DFT results

1. IrMgIn$_{3}$ in Pm$\bar{3}$m: OFR2 (remark: doubtful: it includes the strain energy of another functional's geometry) formation enthalpy 0.02 eV per atom
2. MgZnPb2P4O16 in C2/m: HSE06 (remark: doubtful: it includes the strain energy of another functional's geometry) formation enthalpy -2.01 eV per atom
3. hexagonal lanthanum oxysulfide: MACE-MPA-0 (machine-learned potential) formation enthalpy -3.29 eV per atom; vs expt.: formation enthalpy = -1724 kJ/mol, or -3.573 eV/atom (powder, average of compiled experimental values)
4. Sb$_{3}$GaPAs$_{3}$ in Cm: PBEsol formation enthalpy 0.10 eV per atom